Computed values

| compound | space group | system | functional | remark | result | experiment |
|---|---|---|---|---|---|---|
| NiPtGe | I-4m2 | - | DFT-PBEsol | - | E_form -0.31 eV/atom | - |
| TiSeN2S | I-4m2 | - | DFT-PBE | - | E_form 0.04 eV/atom | - |
| SnHfCd2O6 | R3 | - | DFT-PBE | - | E_form -1.94 eV/atom | - |
| MnZrO3 | R-3 | - | SevenNet-l3i5 (machine-learned potential) | - | V/N 12.8 Å³/atom | - |
| SnZnO2 | P4mm | - | HSE06@PBE | - | calculated lowest direct band-gap energy E_dir 2.492 eV | - |
| ordered In0.5Ga0.5N | P3m1 | - | DFT-PBEsol | - | cell length a 3.354 Å; cell length c 5.499 Å; crystal density 6.590 g/cm3; ⟨d_NN⟩ 1.993 Å | - |
| HfS2 | P-3m1 | on the lattice of HfSe2 | r2SCAN+rVV10 | without LO-TO splitting | highest optical phonon frequency at Γ 309 1/cm | unstrained HfS2 (1T, P-3m1): highest zone-centre phonon = 340.2 cm⁻¹ (300 K, Raman scattering) |
| monoclinic sodium hydroxide | - | - | DFT-HSE06 | - | calculated lowest direct band-gap energy E_dir 4.793 eV | - |